First-principles data

Task: estimate the DFT-HSE06 result for the (100) facet of CaTi2Ir2 (space group No. 139) (t_film = 6.3 Å).
Answer: calculated band gap 0.00 eV

Q: What does MS1 give for Mg2TeSe (space group No. 123)?
A: The calculated band gap is 1.14 eV.

Q: What does BEEF-vdW give for La3Sc3As2S (space group Cm)?
A: The calculated band gap is 0.00 eV.

Q: What does HISS+SOC give for a sheet of Hf2ZrS4Se2 (space group No. 8) (1 layer thick)?
A: The calculated band gap is 1.88 eV.

Task: estimate the GW (G0W0 from PBE) result for AlGaP2Te4Se4 (space group P1).
Answer: calculated band gap 1.56 eV

Q: What does HISS give for the (100) facet of Zn2TaN3 (space group No. 36) (t_film = 14.6 Å)?
A: The calculated band gap is 3.98 eV.
In the lab, Zn2TaN3 (alloy, P63mc) shows a band gap of 2.4 eV (film, UV-Vis absorption).

Task: estimate the optPBE-vdW result for the (10-10) facet of LaCoZn (space group No. 189) (t_film = 12.1 Å).
Answer: calculated band gap 0.00 eV

Q: What does HISS give for the (001) facet of Ta8Au (space group No. 139) (t_film = 3.4 Å)?
A: The calculated band gap is 0.00 eV.